Simulation summary

Calculations on AgNb2Te4 (C2/m) with r²SCAN+rVV10 yield a volume per atom of 25.1 Å³ per atom.
With DFT-r2SCAN, we obtain for ZrGeO4 (I41/a) a volume per atom of 10.5 Å³ per atom. When it is measured, the volume is 10.41 Å³/atom (diffraction).
Calculations on Fe8Rh (I4/mmm) with DFT-r2SCAN yield a volume per atom of 12.2 Å³ per atom.
With DFT-r2SCAN, we obtain for La2O2Se (P-3m1) a volume per atom of 20.8 Å³ per atom. As measured, it has a volume of 20.44 Å³/atom (diffraction).